Calculated properties

low-temperature phase MnBi [P63/mmc]; DFT-r2SCAN; average volume per atom: 24 Å³ per atom; vs measured: volume 24.50 Å³/atom (diffraction)